{"formula": "monoclinic TaSbO₅", "sg": "Pm, No. 6", "xc": "BLYP", "remark": "doubtful: it includes the strain energy of another functional's geometry", "E_form [eV/atom]": -1.89}
{"formula": "Ga3Al2N2As3", "sg": "R3m", "xc": "MACE-MPA-0 (machine-learned potential)", "B0 [GPa]": 84}
{"formula": "tetragonal K₂BrI", "sg": "P4/mmm, No. 123", "xc": "DFT (LDA)", "frequency of the lowest Γ-point optical mode (negative values denote imaginary frequencies) [cm-1]": 51.48}
{"formula": "orthorhombic Pb₂ZrTiO₆ (lead zirconate titanate 50/50)", "sg": "Imm2, No. 44", "xc": "DFT (PBEsol)", "atomic volume [Å3/atom]": 13.3}
{"formula": "monoclinic SnSi₃Ge₄", "sg": "Cm, No. 8", "case": "ε_biax = +0.8% in the (001) plane", "xc": "DFT (PBE)", "atomic volume [Å3/atom]": 24.0}
{"formula": "Mo₆BaS₈ Chevrel phase", "case": "ε_biax = -1.6% in the (0001) plane", "experiment": "unstrained Mo6BaS8 (R-3): volume = 19.54 Å³/atom (177 K, diffraction)", "xc": "PET-OMat-S (machine-learned potential)", "atomic volume [Å3/atom]": 19.6}
{"formula": "tetragonal lead(II) titanate", "sg": "P4mm, No. 99", "case": "-1.5% uniaxial deformation along [110]", "xc": "DFT (PBE)", "remark": "doubtful", "me* [m_e]": 1.04}
{"formula": "monoclinic MnGeS₂", "sg": "C2/m, No. 12", "case": "biaxially strained by -1.5% in the (001) plane, cell otherwise fixed", "xc": "DFT (PBE)", "average nearest-neighbor distance ⟨dNN⟩ [Å]": 2.590, "shortest Ge–neighbor distance in the first coordination shell [Å]": 2.687, "distance from Ge to its farthest first-shell neighbor [Å]": 2.690}
{"formula": "cubic MoWO₆", "sg": "Fm3̄m, No. 225", "case": "+1% uniaxial deformation along [111]", "xc": "AM05", "remark": "doubtful: the gap is so narrow that the bands may be crossed or inverted", "calculated minimum vertical band gap [eV]": 0.050}
{"formula": "rhombohedral SiGe", "sg": "R3m, No. 160", "case": "ε_biax = +1% in the (112̄0) plane", "xc": "Tersoff (force field)", "E_strain [meV/atom]": 2.458, "average in-plane stress (σxx + σyy)/2 (tensile > 0) [GPa]": 1.823}
{"formula": "orthorhombic PtFe₆Mn", "sg": "Cmmm, No. 65", "xc": "DFT (PBE)", "distance from Mn to its farthest first-shell neighbor [Å]": 2.504}
{"formula": "stishovite (silicon(IV) oxide)", "xc": "PBEsol+D3(BJ)", "total energy with respect to the Ama2 structure [meV/atom]": -17.98}
{"formula": "tetragonal MoTaO₄", "sg": "P4̄2₁m, No. 113", "xc": "PET-OMat-S (machine-learned potential)", "remark": "doubtful: it relaxed to a cell whose proportions differ from the given one's by over 8%", "c44 [GPa]": 76.54}
{"formula": "orthorhombic W₅Ta₃", "sg": "Pmmm, No. 47", "xc": "MACE-MPA-0 (machine-learned potential)", "frequency of the lowest Γ-point optical mode (negative values denote imaginary frequencies) [cm-1]": 84.47}
{"formula": "orthorhombic Pb₂STe", "sg": "Pmm2, No. 25", "case": "ε_biax = +3% in the (100) plane", "xc": "DFT (PBE)", "me* [m_e]": 0.14}
{"formula": "tetragonal CdSnS₂", "sg": "P4mm, No. 99", "case": "at 1 GPa", "xc": "DFT (LDA)", "atomic volume [Å3/atom]": 21.5}
{"formula": "orthorhombic InB₂P₃", "sg": "Imm2, No. 44", "xc": "DFT (PBEsol)", "average DOS within approximately ±0.2 eV of the Fermi level [states/eV per atom]": 0.061}
{"formula": "rhombohedral NaScF₄", "sg": "R3̄m, No. 166", "case": "+0.8% uniaxial deformation along [0001]", "experiment": "unstrained NaScF4 (P31): volume = 12.50 Å³/atom (293 K, diffraction)", "xc": "DFT (PBE)", "atomic volume [Å3/atom]": 12.7}
{"formula": "hexagonal Na3Sb", "sg": "P63/mmc", "xc": "PBE+D3", "me* [m_e]": 0.07}
{"formula": "rhombohedral NiFeO₃", "sg": "R3̄, No. 148", "xc": "DFT (PBE)", "atomic volume [Å3/atom]": 9.1}
{"formula": "monoclinic NbTaLi₂O₆", "sg": "C2, No. 5", "case": "ε_biax = +2% in the (100) plane", "xc": "DFT (r2SCAN)", "remark": "doubtful", "me* [m_e]": 3.16}
{"formula": "monoclinic MoTiS₄", "sg": "Pm, No. 6", "case": "with the lattice vectors of WMoS₄", "xc": "optB88-vdW", "average DOS within approximately ±0.2 eV of the Fermi level [states/eV per atom]": 0.567}
{"formula": "monoclinic ZrSi₂O₆", "sg": "C2, No. 5", "xc": "DFT (PBEsol)", "calculated Eg [eV]": 5.18}
{"formula": "trigonal VNb₃C₂N₂", "sg": "P3m1, No. 156", "xc": "PW91", "average DOS within approximately ±0.2 eV of the Fermi level [states/eV per atom]": 0.575}